DFT results

According to r2SCAN meta-GGA, ZrGeO4 in I41/a (temperature: 300) has a lattice thermal conductivity along c at 300 K by the Boltzmann equation in r2SCAN of 9.42 W/(m K).
At the r2SCAN meta-GGA level, zinc indium telluride (Zn<sub>5</sub>In<sub>2</sub>Te<sub>8</sub>) in C2 (temperature: 300, grain: 20) shows a lattice thermal conductivity along c at 300 K by the Boltzmann equation in r2SCAN of 4.94 W/(m K).
At the r²SCAN+rVV10 level, magnesium mercury telluride (MgHgTe<sub>2</sub>) in I-42d (temperature: 300) shows a lattice thermal conductivity along c at 300 K by the Boltzmann equation in r2SCAN of 0.72 W/(m K).
According to r2SCAN meta-GGA, kesterite-type Cu<sub>2</sub>SiTe<sub>4</sub>Zn (temperature: 300) has a lattice thermal conductivity along c at 300 K by the Boltzmann equation in r2SCAN of 7.72 W/(m K).
At the r2SCAN meta-GGA level, Zn3Al2S6 in R3 (temperature: 300, grain: 1) shows a lattice thermal conductivity along c at 300 K by the Boltzmann equation in r2SCAN of 10.64 W/(m K).
According to r2SCAN meta-GGA, magnesium zinc selenide (MgZn<sub>2</sub>Se<sub>3</sub>) in Imm2 (temperature: 300) has a lattice thermal conductivity along c at 300 K by the Boltzmann equation in r2SCAN of 13.02 W/(m K). Measurements on MgZn2Se3 (alloy, P63mc) find a thermal conductivity of 2.287 W/(m K) (295 K, photopyroelectric calorimetry).
According to r2SCAN meta-GGA, AlBCu<sub>2</sub>S<sub>4</sub> in I-4 has a lattice thermal conductivity along c at 300 K by the Boltzmann equation in r2SCAN of 8.01 W/(m K).
According to r²SCAN+rVV10, chalcopyrite CuGaSe<sub>2</sub> (temperature: 300) has a lattice thermal conductivity along c at 300 K by the Boltzmann equation in r2SCAN of 9.67 W/(m K).
At the r2SCAN meta-GGA level, 2H-SeZn (temperature: 300, grain: 1) shows a lattice thermal conductivity along c at 300 K by the Boltzmann equation in r2SCAN of 17.51 W/(m K). Measurements on SeZn (F-43m) find a thermal conductivity of 18 W/(m K) (300 K, CVD material).
At the r2SCAN meta-GGA level, Ge<sub>3</sub>P<sub>4</sub> in I-42m (temperature: 300) shows a lattice thermal conductivity along c at 300 K by the Boltzmann equation in r2SCAN of 21.99 W/(m K).
According to r2SCAN meta-GGA, Al<sub>4</sub>CdSSb<sub>4</sub> in Cm (temperature: 300) has a lattice thermal conductivity along c at 300 K by the Boltzmann equation in r2SCAN of 6.68 W/(m K).
At the r2SCAN meta-GGA level, AsMgPSn in Cc (temperature: 300) shows a lattice thermal conductivity along c at 300 K by the Boltzmann equation in r2SCAN of 15.06 W/(m K).
At the r2SCAN meta-GGA level, AlCOSc in R-3m (temperature: 300, grain: 20) shows a lattice thermal conductivity along c at 300 K by the Boltzmann equation in r2SCAN of 16.88 W/(m K).
At the r2SCAN meta-GGA level, brownmillerite-type In<sub>2</sub>O<sub>5</sub>Sr<sub>2</sub> shows a lattice thermal conductivity along c at 300 K by the Boltzmann equation in r2SCAN of 2.60 W/(m K).
According to r2SCAN meta-GGA, S<sub>3</sub>SeZn<sub>4</sub> in I-42m (temperature: 300) has a lattice thermal conductivity along c at 300 K by the Boltzmann equation in r2SCAN of 23.54 W/(m K).
According to r2SCAN meta-GGA, Be5Te3Se2 in C2 (temperature: 300) has a lattice thermal conductivity along c at 300 K by the Boltzmann equation in r2SCAN of 36.18 W/(m K) and a rise in the lattice thermal conductivity in r2SCAN at 300 K with one isotope of each element of 41.2 %.
According to r2SCAN meta-GGA, GeO<sub>8</sub>Zr<sub>3</sub> in I-42m (temperature: 300, grain: 1) has a lattice thermal conductivity along c at 300 K by the Boltzmann equation in r2SCAN of 3.95 W/(m K).
According to r2SCAN meta-GGA, zinc beryllium sulfide (Zn<sub>3</sub>BeS<sub>4</sub>) in I-42m (temperature: 300, grain: 20) has a lattice thermal conductivity along c at 300 K by the Boltzmann equation in r2SCAN of 19.66 W/(m K).
According to r2SCAN meta-GGA, calcium tin selenide (Ca<sub>3</sub>SnSe<sub>4</sub>) in R-3m (temperature: 300) has a lattice thermal conductivity along c at 300 K by the Boltzmann equation in r2SCAN of 1.35 W/(m K).
According to r2SCAN meta-GGA, AlPSi in P3m1 (temperature: 300) has a lattice thermal conductivity along c at 300 K by the Boltzmann equation in r2SCAN of 83.20 W/(m K).
According to r²SCAN+rVV10, Cd<sub>3</sub>S<sub>2</sub>Se in Cmc2<sub>1</sub> (temperature: 300) has a lattice thermal conductivity along c at 300 K by the Boltzmann equation in r2SCAN of 6.19 W/(m K).
At the r²SCAN+rVV10 level, Mg2Zn3SeS4 in Cm (temperature: 300) shows a lattice thermal conductivity along c at 300 K by the Boltzmann equation in r2SCAN of 9.55 W/(m K).
At the r2SCAN meta-GGA level, strontium calcium oxide (SrCa<sub>3</sub>O<sub>4</sub>) in C2/m (temperature: 300) shows a lattice thermal conductivity along c at 300 K by the Boltzmann equation in r2SCAN of 6.45 W/(m K).
At the r2SCAN meta-GGA level, copper magnesium gallium selenide (CuMg<sub>2</sub>GaSe<sub>4</sub>) in I-4 (temperature: 300, grain: 20) shows a lattice thermal conductivity along c at 300 K by the Boltzmann equation in r2SCAN of 6.44 W/(m K).